First-principles data

Li5HCl4 in I4/mmm, no. 139, -1% strain applied along the [110] axis by AM05 => volume per atom 16 Å^3/atom
Ta2Pd2GeSi in Pmc21 by DFT-HSE06 => volume per atom 15 Å^3/atom
NdSH in P4/nmm by DFT-PBEsol => volume per atom 16 Å^3/atom
intermetallic CoIrCuZn in F-43m, no. 216 by DFT-r2SCAN => volume per atom 13 Å^3/atom
Ruddlesden-Popper Ba2ZrO4 in I4/mmm, +3% uniaxial strain along [001] by DFT-r2SCAN => volume per atom 17 Å^3/atom [expt.: unstrained Ba2ZrO4 (I4/mmm): volume 17.16 Å³/atom (diffraction)]
HgP2 (mercury phosphide) in P63/mmc, no. 194, biaxial ε∥ = +3%, (0001) plane by HSE06+D3 => volume per atom 24 Å^3/atom
Lu3O (lutetium oxide) in P63/mcm, no. 193, biaxial ε∥ = -0.8%, (10-10) plane by DFT-HSE06 => volume per atom 22 Å^3/atom
ZrTi3Co2Ni2Ge4 in Pm, at 1.5 GPa by SevenNet-l3i5 (machine-learned potential) => volume per atom 14 Å^3/atom
RbNa2Au3BiSb in R3m, no. 160 by DFT-r2SCAN => volume per atom 28 Å^3/atom
V4TiC5 (vanadium titanium carbide) in R-3m, no. 166 by DFT-r2SCAN => volume per atom 9 Å^3/atom
HfTa4C3N in Cm by DFT-r2SCAN => volume per atom 12 Å^3/atom
Ba4Sr3MgGe4 (barium strontium magnesium germanide) in Pm, no. 6, biaxial ε∥ = +2.25%, (001) plane by DFT-r2SCAN => volume per atom 35 Å^3/atom
RbKCsP (rubidium potassium cesium phosphide) in P63mc, no. 186 by DFT-PBEsol => volume per atom 40 Å^3/atom
HgTl2PbBr4 (mercury thallium lead bromide) in C2/m, no. 12 by DFT-PBEsol => volume per atom 32 Å^3/atom
Pb3Ti2O5F4 in I4/mmm, no. 139 by DFT-PBEsol => volume per atom 13 Å^3/atom
Cs2CuSbCl6 in Fm-3m by DFT-PBEsol => volume per atom 27 Å^3/atom
Cd2FeHgTe4 in Pmm2 by DFT-PBEsol => volume per atom 32 Å^3/atom
intermetallic CoFe in C2/m, no. 12, biaxial ε∥ = -1.5%, (001) plane by PET-OMat-S (machine-learned potential) => volume per atom 10 Å^3/atom [expt.: unstrained CoFe (Pm-3m): volume 11.66 Å³/atom (diffraction)]
intermetallic Ba3NdZn4 in P4/mmm, no. 123 by DFT-PBEsol => volume per atom 29 Å^3/atom
intermetallic CoPt2Ni9 in P4/mmm, no. 123, +0.8% strain applied along the [100] axis by EAM (force field) => volume per atom 11 Å^3/atom
intermetallic Na6CdSn2 in C2/m, no. 12, pressure: 2 GPa by DFT-PBEsol => volume per atom 26 Å^3/atom
YAlSi2 (yttrium aluminum silicide) in P-3m1, no. 164 by DFT-PBEsol => volume per atom 19 Å^3/atom
intermetallic MnCo4In3 in R-3m, no. 166, biaxial ε∥ = +0.5%, (0001) plane by PET-OMat-S (machine-learned potential) => volume per atom 14 Å^3/atom
YTi2S4I in P4/mmm, no. 123, biaxial ε∥ = -1%, (001) plane by DFT-PBEsol => volume per atom 24 Å^3/atom
VPt4Si5 (vanadium platinum silicide) in P3m1, no. 156 by DFT-r2SCAN => volume per atom 16 Å^3/atom
Pd3TeSe5 in R3 by DFT-PBEsol => volume per atom 20 Å^3/atom
Ni2AuAgSb4 (nickel gold silver antimonide) in P2/m, no. 10 by PET-OMat-S (machine-learned potential) => volume per atom 21 Å^3/atom
Ba2Ag4InSn3 in P-4m2 by vdW-DF-cx => volume per atom 26 Å^3/atom
WCo4NiSi9 (tungsten cobalt nickel silicide) in R3m, no. 160 by DFT-PBEsol => volume per atom 13 Å^3/atom
4H-zinc monosulfide in P63mc, no. 186, P63mc starting geometry by Stillinger-Weber (force field) => volume per atom 20 Å^3/atom [expt.: volume 19.81 Å³/atom (4-layer polytype, diffraction)]
CScMo in P3m1 by PET-OMat-S (machine-learned potential) => volume per atom 15 Å^3/atom
intermetallic Au3Ni4In2 in C2/m, no. 12 by SevenNet-l3i5 (machine-learned potential) => volume per atom 15 Å^3/atom